formula & symmetry & case & functional & remark & mean atomic volume [A^3/atom] & lab value \\
\hline
Cu$_3$PTe$_4$ & P$\bar{4}$3m & - & DFT (PBEsol) & - & 25.1 & - \\
Pd$_4$AuAgSn$_4$ & Pm & - & r2SCAN meta-GGA & - & 19.5 & - \\
BaCaTa$_2$O$_6$ & P4/mmm & - & MACE-MPA-0 (machine-learned potential) & - & 13.5 & - \\
CuSn$_3$O$_4$ & P4mm & +2% (001) biaxial strain & r2SCAN+rVV10 & - & 16.5 & - \\
Ti$_6$C$_5$S & C2/m & - & GFN1-xTB (tight binding) & - & 10.7 & - \\
La$_2$Sn$_2$O$_7$ & Fd$\bar{3}$m & - & HSE06 hybrid DFT & - & 13.9 & - \\
perovskite KZnF$_3$ & - & - & AM05 & - & 13.6 & volume = 13.29 Å³/atom (diffraction) \\
SeO$_4$ & C2/c & - & r2SCAN+D3(BJ) & not the ground state & 14.6 & - \\
C8H6N2O2S4 & P-1 & at 0.5 GPa & rVV10 & doubtful: the cell isn't fully relaxed & 11.8 & C8H6N2O2S4 (P-1) at ambient pressure: volume = 12.81 Å³/atom (298 K, diffraction) \\
Sr$_2$Zn$_7$Al & P$\bar{4}$m2 & - & DFT (PBEsol) & - & 19.6 & - \\
ZrW2TaC4 & C2/m & - & vdW-DF2 & - & 11.9 & - \\
Cu2ZnGeTe4 & I-4 & - & r2SCAN meta-GGA & - & 27.2 & - \\
Ir$_3$Si & I4/mcm & -1% (110) biaxial strain & r2SCAN meta-GGA & - & 13.6 & - \\
PbAg2IrF8 & P2/m & - & r2SCAN meta-GGA & - & 14.7 & - \\
Nb$_2$Pt$_3$ & I4/mmm & - & PET-OMAD-S (machine-learned potential) & - & 15.7 & - \\
RuCoSi$_4$ & R$\bar{3}$m & at p = 5 GPa & DFT (PBEsol) & - & 13.3 & - \\